First-principles data

YMg2La in Fm-3m, #225 was studied in HSE12, where its density of states within about 0.2 eV of the Fermi energy equals 0.751 states/eV per atom and its average vF equals 4.897 10⁵ m/s.
Within r²SCAN-L, Cd3In in Pm-3m, #221 (+0.8% biaxial strain in the (001) plane) is found to have a density of states within about 0.2 eV of the Fermi energy of 0.362 states/eV per atom, an average vF of 13.69 10⁵ m/s and an average in-plane stress (σxx + σyy)/2 (tensile > 0) of 0.530 GPa.
Within PBEsol, Ti5Co4Ag in P4/mmm, #123 (+0.5% uniaxial strain along [110]) is found to have a density of states within about 0.2 eV of the Fermi energy of 1.184 states/eV per atom, a largest local magnetic moment (spin contribution) of 0.599 μ_B, a strain energy Es of 0.113 meV/atom and a uniaxial stress (tension positive) of 0.654 GPa.
Within WC, ZnP2 in R3m, #160 is found to have a density of states within about 0.2 eV of the Fermi energy of 0.322 states/eV per atom and an average vF of 9.485 10⁵ m/s.
Mn2Fe3Co2 in Cm, #8 was studied in HSE06, where its density of states within about 0.2 eV of the Fermi energy equals 0.275 states/eV per atom, its spin polarization ratio near the Fermi energy equals -31.42 % and its largest local magnetic moment (spin contribution) equals 3.579 μ_B.
Within LDA, HfCuSiP in P4/nmm is found to have a density of states within about 0.2 eV of the Fermi energy of 0.173 states/eV per atom.
Within TASK, Mn2B in I4/mcm, #140 (at 2 GPa) is found to have a density of states within about 0.2 eV of the Fermi energy of 0.747 states/eV per atom.
Within r²SCAN-L, Nb2MoSe2Te4 in P3m1, #156 is found to have a density of states within about 0.2 eV of the Fermi energy of 0.744 states/eV per atom.
Pt3S2Se2Te2 in P3m1, #156 was studied in TASK, where its density of states within about 0.2 eV of the Fermi energy equals 0.340 states/eV per atom.
Within HSE06, ordered Sc2P0.5As0.5Bi in P2/m, #10 is found to have a density of states within about 0.2 eV of the Fermi energy of 0.159 states/eV per atom.
Mo4NbN4 in I4/m was studied in HSE12s, where its density of states within about 0.2 eV of the Fermi energy equals 0.225 states/eV per atom.
Measurements on unstrained FeAl (Pm-3m) find an ordered moment of 0 μB (for Fe). CsCl-type FeAl (+1% uniaxial strain along [110]) was studied in LDA, where its density of states within about 0.2 eV of the Fermi energy equals 1.150 states/eV per atom, its average vF equals 3.090 10⁵ m/s, its spin polarization ratio near the Fermi energy equals -64.71 % and its largest local magnetic moment (spin contribution) equals 0.654 μ_B.